DFT results

Within HSE06+D3, PtN2O2 in R-3m (at 3 GPa) is found to have a calculated band gap of 3.4 eV. Within r2SCAN, ordered Mg0.75Cd0.25Se in Cm is found to have a calculated band gap of 2.6 eV. NbVRuC in P-6m2 was studied in HSE06, where its calculated band gap equals 0.0 eV. ordered W0.5Mo0.5S2 in Amm2 was studied in rVV10, where its calculated band gap equals 0.9 eV. Experimentally, W0.5Mo0.5S2 (alloy, P63/mmc) has a band gap of 1.4 eV (photoluminescence at ambient conditions). Within rev-vdW-DF2, KLu2NbO6 in C2/m is found to have a calculated band gap of 3.4 eV. Within HSE06, ScZrTi2As2 in I4mm is found to have a calculated band gap of 0.0 eV. ZrIrCu in Cmcm (at 15 GPa) was studied in HSE06, where its calculated band gap equals 0.0 eV. Within HISS, IrCo in Fddd is found to have a calculated band gap of 0.0 eV.